DFT results

| Compound | Space group | Case | Theory | Remark | Calculated lowest direct bandgap [eV] | experimental value |
|---|---|---|---|---|---|---|
| B1 SrO | - | - | r2SCAN | - | 3.867 | smallest direct gap = 5.79 eV (NaCl type, single crystal, 2 K, direct gap at X point) |
| ScAl3N4 | Cm | (010) surface, 8.1 Å thin film | PBE | - | 2.439 | - |
| A-type Sc2O3 | - | (0001) surface, 5.5 Å thin film | PBEsol | - | 3.966 | bulk Sc2O3 (Ia-3): band gap = 6.0 eV (approximate) |
| ilmenite-type LiTaO3 | - | - | LDA | - | 4.385 | LiTaO3 (R3c): smallest direct gap = 4.9 eV (298 K) |
| In2TeSe | R3m | sheet, 2 layers | PBE+D3(BJ) | - | 0.877 | - |
| Be3ZnSTeSe2 | Cm | (010) surface, 7.6 Å thin film | HSE06@PBE | - | 2.746 | - |
| HfO2 | Pbca | (001) surface, 15.1 Å thin film | HSE06@PBE | - | 5.195 | bulk HfO2 (monoclinic, P21/c): smallest direct gap = 5.61 eV (powder, 300 K, diffuse reflectance) |
| InAlPSb | R3m | (11-20) surface, 10.7 Å film | LDA | - | 0.727 | - |
| LiAgF4 | P21/c | (001) surface, 8.1 Å film | PBEsol | - | 1.149 | - |
| SiO2 | - | (0001)-cut slab, film thickness ~9 Å | HSE06@PBE | - | 5.697 | - |
| Zr4CAs4 | I4/mmm | (100) surface, 4.6 Å thin film | PBEsol | - | 0.563 | - |
| MgZn2O3 | Imm2 | (010) surface, 9.8 Å thin film | HSE06@PBE | - | 3.412 | MgZn2O3 (alloy, P63mc): band gap = 3.99 eV (film, optical transmission) |
| tetragonal SrTiO3 | - | (100) surface, 8.2 Å thin film | PBE | doubtful: the cells may differ in a second way, such as a distortion that only some of them made, so their differences needn't come from the stated change | 2.475 | bulk SrTiO3 (perovskite, I4/mcm): band gap = 3.26 eV (single crystal, 3 K, optical absorption) |
| α-Bi2O3 | P21/c | (010) surface, 12.1 Å film | HSE06@PBE | - | 3.435 | bulk Bi2O3 (β, tetragonal, P-421c): band gap = 2.58 eV |
| NaLi2H3 | P-3m1 | (10-10) surface, 13.1 Å film | HSE06@PBE | - | 4.039 | - |
| wurtzite ZnS | P63mc | (10-10) surface, 6.7 Å film | HSE06@PBE | - | 3.464 | bulk ZnS (2H, P63mc): band gap = 3.91 eV (2 K, gap at Gamma) |